First-principles data

Ge₆SiC (P1), neutral vacancy on the Ge sublattice (VGe) (site 1 of 6), 32-atom simulation cell, with respect to the elemental phases
functional: DFT-HSE06
remark: doubtful: it includes the strain energy of another functional's geometry
ΔE_f: 2.31 eV

Al₄CO₄ (Cmc2₁)
functional: DFT-PBEsol
atomic volume: 12.5 Å3/atom
expt.: volume = 12.46 Å³/atom (diffraction)